First-principles data

mBJ gives Na2GeO3 (space group No. 36) a computed minimum direct band gap of 6.172 eV. PBE+D3(BJ) predicts that 6H-CdI2 (space group No. 164) (+3% (0001) biaxial strain) has an out-of-plane strain ε⊥ for the (0001) orientation of -2.336 %. DFT-PBEsol gives ordered PbS0.5Se0.5 (space group No. 123) (pressurized to 3 GPa) an average volume per atom of 25.8 Å³ per atom. PBE0 predicts that ordered GaP0.25As0.75 (space group No. 7) (under biaxial strain of +3% in the (010) plane, other dimensions fixed) has a computed minimum direct band gap of 1.782 eV. Measurements on GaP0.25As0.75 (alloy, F-43m) find a band gap of 1.72 eV (film, photoluminescence). DFT-PBE predicts that Ag2In (space group No. 194) (pressurized to 2.5 GPa) has a unit-cell parameter a of 4.781 Å, a lattice constant c of 5.785 Å, a density of 9.588 g/cm³ and an average nearest-neighbour interatomic distance of 2.804 Å. rev-vdW-DF2 predicts that WTaTe4 (space group P-6m2) has a unit-cell parameter a of 3.605 Å, a lattice constant c of 13.96 Å, a density of 9.249 g/cm³, an average nearest-neighbour interatomic distance of 2.770 Å, a distance from tungsten to the closest atom in its first coordination shell of 2.749 Å and a longest W–neighbour distance in the first coordination sphere of 2.749 Å. DFT-PBEsol predicts that B2 ErZn (space group Pm-3m) (+2% uniaxial strain along [110]) has an average volume per atom of 21.8 Å³ per atom. DFT-PBEsol predicts that PtPdGeSi (space group No. 6) has an average volume per atom of 15.4 Å³ per atom. DFT-PBE predicts that ordered Ta0.5Nb0.5As0.5P0.5 (space group No. 7) (+1.6% (010) biaxial strain) has a longest Ta–neighbour distance in the first coordination sphere of 2.655 Å and an out-of-plane strain ε⊥ for the (010) orientation of -0.646 %. DFT (LDA) predicts that SnMoS4 (space group No. 187) (+0.75% (0001) biaxial strain) has a frequency of the lowest Γ-point optical mode (negative values denote imaginary frequencies) of 26.77 cm⁻¹. PBE+D3(BJ) gives ordered WS0.75Se1.25 (space group No. 6) an average volume per atom of 18.9 Å³ per atom. MACE-MPA-0+D3(BJ) (machine-learned potential) gives CuAu-ordered Ga0.5Al0.5N (+1% (001) biaxial strain) an average volume per atom of 11.0 Å³ per atom.